formula & space group & case & method & remark & result & lab value \\
\hline
CaPd2Sn & R-3m & +1.5% uniaxial strain along [1-100] & PBEsol & without LO-TO splitting & highest phonon wavenumber at q = 0 (without LO–TO splitting) 230 cm-1 & - \\
RbK2TaSe4 & I-42m & - & PBEsol & - & ΔHf -1.03 eV per atom & - \\
CaHN & Pnma & - & PET-MAD-S 1.6 (machine-learned potential) & without LO-TO splitting & highest phonon wavenumber at q = 0 (without LO–TO splitting) 3379 cm-1 & - \\
TiZr2Zn3 & P4/mmm & - & PBEsol+DMFT & - & largest paramagnetic-state d-shell local moment at long times 0.167 Bohr magnetons; maximum equal-time d-shell moment 1.742 Bohr magnetons; mass enhancement m*/m 1.102 & - \\
ordered Ga0.5Al0.5P0.25As0.75 & P3m1 & - & PBEsol & without LO-TO splitting & highest phonon wavenumber at q = 0 (without LO–TO splitting) 423 cm-1 & - \\
ordered Ga0.5Al0.5As0.25Sb0.75 & Cm & in the Ga2Al2PSb3 lattice & PET-OMat-S (machine-learned potential) & without LO-TO splitting & highest phonon wavenumber at q = 0 (without LO–TO splitting) 333 cm-1 & - \\
Sc2Ti4O11 & C2/m & - & MACE-MPA-0 (machine-learned potential) & - & V/N 12.2 Å3/atom & - \\
LiNCO & R-3 & - & PBEsol & - & lowest ω_opt(Γ) (< 0 if imaginary) 87.81 cm-1; average high-frequency dielectric constant 2.487; orientationally averaged refractive index in the long-wavelength limit 1.577; linear birefringence (e-ray index minus o-ray index) 0.335 & - \\
Ag2VPO6 & C2/m & pressure: 4 GPa & r2SCAN & - & cell parameter a 12.03 angstrom; lattice parameter b 6.208 angstrom; cell parameter along the c axis 6.221 angstrom; ρ 5.629 g/cc; average distance from each atom to its closest neighbor 1.706 angstrom; shortest center-to-vertex distance in the P coordination polyhedron 1.523 angstrom & Ag2VPO6 (C2/m): a = 12.431, b = 6.298, c = 6.3 Å (single crystal, single-crystal X-ray diffraction, on the paper's own axes) \\
Lu2S2Te & P-3m1 & - & r2SCAN & - & ΔHf -2.03 eV per atom & - \\
Ti2Se & P4/nmm & - & HSE06 & - & density of electronic states g(E) within roughly 0.2 eV on either side of the Fermi level 0.484 states/eV per atom & - \\
Mg2Zn3HgO6 & C2 & - & PBEsol & - & V/N 10.4 Å3/atom & - \\
HfAg2In & P2/m & - & r2SCAN & doubtful & ΔHf -0.02 eV per atom & - \\
CdCu2GeTeSe3 & Cm & - & PBEsol & - & VRH shear modulus G 23.20 GPa; Hill Young's modulus EH 61.91 GPa; Poisson's ratio (Hill) 0.334; vL (polycrystal) 3.981 km s⁻¹; transverse acoustic velocity vT in polycrystalline form 1.986 km s⁻¹; ΘD (elastic) 230.4 K & - \\
Fe2CuAl3 & P4/mmm & uniaxially strained by +1.5% along [110] & PBEsol & - & lowest ω_opt(Γ) (< 0 if imaginary) 145.7 cm-1 & - \\
HgSnSe & Cmme & at 6 GPa & r2SCAN+SOC & - & density of electronic states g(E) within roughly 0.2 eV on either side of the Fermi level 0.137 states/eV per atom & - \\